Calculated properties

NbV₂Si₆ (space group No. 21) / revTPSS (remark: doubtful: it includes the strain energy of another functional's geometry) / formation energy from the elements -0.64 eV/atom
NbW₃S₈ (space group No. 187) / GFN1-xTB (tight binding) / frequency of the lowest Γ-point optical mode (negative values denote imaginary frequencies) 12.33 cm^-1
CSi₅N₈ (space group No. 82), -0.5% [001] uniaxial strain / GFN1-xTB (tight binding) / CBM effective mass 0.97 m0
Co₂Ni₂Al₃ (space group No. 166) / PET-OMat-S (machine-learned potential) / formation energy from the elements -0.12 eV/atom
Al3PAs2 (space group P3m1) / revPBE / polycrystalline transverse sound velocity 3.692 km s⁻¹ / elastic-constant Debye temperature TD 428.2 K
Ti2NbN3 (space group P-3m1), -0.75% uniaxial strain along [0001] / BLYP / density of states within about 0.2 eV of the Fermi energy 0.492 states/eV per atom / elastic strain energy 0.621 meV/atom / uniaxial stress σ (positive in tension) -2.409 GPa
elemental iron (space group No. 229), (001) biaxial strain, ε∥ = +1.6%, ε⊥ = 0 / DFT (PBE) / magnetic moment per atom 2.13 μ_B/atom; vs observed: unstrained Fe (bcc, Im-3m): saturation moment per atom = 2.2 μB (0 K)
Ga4N2PAs (space group I-42m), +3% biaxial strain in the (110) plane / r2SCAN meta-GGA / strain component in the direction normal to (110) -1.462 %
In3Al5Sb8 (space group Cm), +3% biaxial strain in the (010) plane / DFT (PBEsol) / elastic strain energy 16.55 meV/atom / half-trace of the in-plane stress tensor (compression negative) 2.770 GPa
SnSi2O6 (space group C2), +2% uniaxial strain along [001] / MACE-MPA-0 (machine-learned potential) / cell volume per atom 15.0 Å³/atom
NiFe (space group Pm-3m) / r2SCAN+rVV10 / magnetic moment per atom 1.87 μ_B/atom; vs observed: NiFe (alloy, Fm-3m): saturation moment per atom = 1.64 μB (magnetic induction)
Cs₆AuCuO₂ (space group No. 187), +1% (0001) biaxial strain / DFT (PBEsol) / elastic strain energy 0.364 meV/atom